## ordered Ta0.5Nb0.5WO4 (space group No. 35)
DFT-LDA results
average DOS within approximately ±0.4 eV of the Fermi level: 0.383 states/eV per atom

## W4Nb (space group No. 139), neutral antisite W on the Nb sublattice, 25 atoms per supercell
r2SCAN meta-GGA results
average DOS within approximately ±0.4 eV of the Fermi level: 0.380 states/eV per atom

## ordered GeS0.5Se0.25Te0.25 (010) surface (space group No. 8), film thickness 9.9 Å
DFT (PBEsol) results
mean NN distance: 2.481 Å
film thickness measured between the outermost atomic centers: 8.218 Å
minimum interatomic distance: 2.274 Å

## VMoS4 (space group No. 187), Nb replacing vanadium, 1/4 substitution
DFT-LDA results
average DOS within approximately ±0.4 eV of the Fermi level: 0.385 states/eV per atom
degree of spin polarisation around E_F: -4.47 %
net magnetic moment of the simulation cell (spin only): 1.008 μB
maximum atom-resolved spin moment: 0.277 μB

## CdHgZnSe3 (space group P3m1), (11-20) surface, 8.6 Å film
DFT (PBEsol) results
theoretical band gap: 1.11 eV

## GaIn2P3 (space group No. 156), Mg replacing In (site 2 of 2), 1/8 substitution
DFT (PBE) results
lattice parameter along the a axis: 4.081 Å
unit-cell parameter c: 10.12 Å
average bond length at the dopant site (4 nearest neighbors): 2.512 Å
ΔV_atom/V_atom: -0.755 %

## HfVO4 (space group P21), (001) surface, 9.9 Å film
PET-OMat-S+D3(BJ) (machine-learned potential) results
surface energy per unit area: 2.72 J m-2

## BN (space group P-6m2), sheet, 2 layers
r2SCAN meta-GGA results
remark: doubtful
EA: 1.02 eV
observed: BN (cubic, F-43m): electron affinity = -0.3 eV

## 1T-PtSe2 (space group P-3m1), sheet, 2 layers
LDA+SOC results
EA: 4.86 eV

## ordered In0.5Ga0.5S0.5Se0.5 (space group No. 186)
r²SCAN+D3(BJ) results
V/N: 25.4 A^3/atom

## AlGaInAs3 (space group No. 44)
PBE+D3 results
remark: doubtful: the gap is so narrow that the bands may be inverted
CBM effective mass: 0.02 m_e

## Fe2Lu (space group No. 227)
DFT (PBEsol) results
average DOS within approximately ±0.4 eV of the Fermi level: 0.902 states/eV per atom
degree of spin polarisation around E_F: -0.40 %
maximum atom-resolved spin moment: 1.633 μB
observed: ordered moment = 1.69 μB (polycrystal, for Fe, 4.2 K, 57Fe spin-echo NMR)

## AlGa3Sb4 (space group P-43m)
DFT (PBE) results
highest Gamma-point phonon wavenumber of the calculated cell: 299.1 cm⁻¹
energy of mixing ΔE_mix (reference states: GaSb and AlSb, both in space group F-43m): 3.261 meV atom⁻¹

## Zn5CdTeS2Se3 (space group No. 8)
Stillinger-Weber (force field) results
compression modulus: 79 GPa

## FeSiO3 (space group C2/c), (001) surface, 7.5 Å film
DFT-LDA results
workfunction: 5.30 eV

## CuAl (space group No. 123)
PET-OMat-S (machine-learned potential) results
compression modulus: 111 GPa

## InGaZnO4 (indium gallium zinc oxide) (space group No. 160), Hg replacing Ga, 1/4 substitution
r2SCAN meta-GGA results
lattice parameter along the a axis: 3.369 Å
unit-cell parameter c: 25.77 Å
average bond length at the dopant site (5 nearest neighbors): 2.143 Å
ΔV_atom/V_atom: 3.575 %

## CuAl2-type In2Ag (101) surface, film thickness 8.9 Å
DFT (PBE) results
surface energy per unit area: 0.43 J m-2

## HfZrS2Se2 (space group Cm), sheet, 1 layer
optB88-vdW results
E_form: -1.52 eV/atom

## double perovskite Ba2LiReO6 (space group Fm-3m)
DFT (PBEsol) results
theoretical band gap: 1.94 eV

## InGaSbP (space group R3m)
DFT (PBE) results
remark: doubtful
isotropic shear modulus μ (Hill approximation): 26.26 GPa
polycrystalline Young's modulus (Hill): 67.26 GPa
single-crystal elastic constant C11: 88.73 GPa
single-crystal elastic constant C12: 39.34 GPa
single-crystal elastic constant C13: 24.74 GPa
single-crystal elastic constant C33: 104.4 GPa

## Ga3Pt2 (space group No. 164), neutral Ga self-interstitial, 30 atoms per supercell
DFT (PBEsol) results
average DOS within approximately ±0.4 eV of the Fermi level: 0.239 states/eV per atom

## SnCu2Ag (space group No. 31)
DFT (PBEsol) results
E_form: 0.03 eV/atom

## half-Heusler FeTaSb
r2SCAN meta-GGA results
V/N: 17.3 A^3/atom